Computed values

According to mBJ, AlB2N3 [P3m1] ([11-20] axis strained by +1%, remaining dimensions unchanged) has a calculated electronic band gap of 4.54 eV. According to HSEsol, RuMoHf2 [P4/mmm] has a calculated electronic band gap of 0.00 eV. At the HSE06 level, CuNb2S5O [P1] shows a calculated electronic band gap of 0.00 eV. Experiment gives Ga2Te3 (sphalerite, F-43m) a band gap of 1.35 eV (298 K). At the HSE06 level, Ga2Te3 (gallium sesquitelluride) [Cc] shows a calculated electronic band gap of 1.46 eV. At the HSE06 level, AgPtY [Cmcm] shows a calculated electronic band gap of 0.00 eV. At the HISS level, GaNiMg [I4mm] shows a calculated electronic band gap of 0.00 eV. At the HISS level, PtPd5 [P4/mmm] (in the unit cell of Pd5Ni) shows a calculated electronic band gap of 0.00 eV. At the HSE06 level, Ca4GaSb [P4/mmm] shows a calculated electronic band gap of 0.00 eV. At the HSE06 level, HgAg2GeS3Te [Cm] (+1.5% equibiaxial strain in (001)) shows a calculated electronic band gap of 0.81 eV. In experiments on unstrained RuGe (B20 cubic, P213), the band gap is 0.15 eV (ceramic, electrical resistivity). At the MVS level, B20 RuGe (+2.25% equibiaxial strain in (111)) (remark: doubtful: the gap is so narrow that the bands may be crossed or inverted) shows a calculated electronic band gap of 0.09 eV. At the r²SCANh level, SnIn2ZnN4 [I-4] (sheared by +2.25% between the [100] and [001] axes) shows a calculated electronic band gap of 0.67 eV. According to HSE03, Sn3Ge4C [P3m1] ([0001] axis strained by +2%, remaining dimensions unchanged) has a calculated electronic band gap of 0.00 eV. At the r2SCAN level, BeMg3STe3 [R3m] shows a calculated electronic band gap of 2.39 eV. According to HSE06+D3(BJ), SnSc2S4 [R-3m] has a calculated electronic band gap of 0.00 eV. According to SOGGA, Sr2NH (strontium nitride hydride) [R3m] has a calculated electronic band gap of 1.73 eV. At the LDA level, TiPdGe [Pnma] shows a calculated electronic band gap of 0.00 eV. According to r2SCAN, Ti4MoS5Se5 [P3m1] has a calculated electronic band gap of 0.00 eV. According to HSE06, Al3PAsSb [P3m1] has a calculated electronic band gap of 1.12 eV. At the GW (G₀W₀@r²SCAN) level, Li2YAlSeS3 [Pm] shows a calculated electronic band gap of 2.71 eV. According to HSE06, Ti5ZrC6 [P4/mmm] has a calculated electronic band gap of 0.00 eV. At the HSE06 level, AgPt2V [P4/mmm] shows a calculated electronic band gap of 0.00 eV. At the HISS level, ZrAu2In [Pmmm] (on the lattice of ZrIr2In) shows a calculated electronic band gap of 0.00 eV. At the LDA level, Al2NP [P3m1] (-0.8% equibiaxial strain in (11-20)) shows a calculated electronic band gap of 0.00 eV. According to HSEsol, Rh3Co3Nb2 [Fmmm] has a calculated electronic band gap of 0.00 eV. According to HSE06, Sc4PTe4 [C2/m] has a calculated electronic band gap of 0.00 eV. At the HSE06 level, Al6PAs5 [C222] (+1.5% equibiaxial strain in (001)) shows a calculated electronic band gap of 1.96 eV. Experimentally, unstrained PdSi (B31, Pnma) has a band gap of 0 eV (a metal, no gap). According to PBEsol, MnP-type palladium monosilicide [Pnma] (-2.4% equibiaxial strain in (100)) has a calculated electronic band gap of 0.00 eV. At the r²SCAN+D3(BJ) level, HP1-silicon(IV) sulfide shows a calculated electronic band gap of 3.41 eV. According to WC, SnMgS2 [P3m1] has a calculated electronic band gap of 1.48 eV. According to HSE06+D3(BJ), RhAuF4 [Cmmm] (in the unit cell of AgRhF4) has a calculated electronic band gap of 1.74 eV. At the HSE06+D3(BJ) level, Zr2TiS2Se4 [C2/m] shows a calculated electronic band gap of 0.87 eV. According to PBEsol, Mn2Ca2Ge2C [C2/m] has a calculated electronic band gap of 0.00 eV.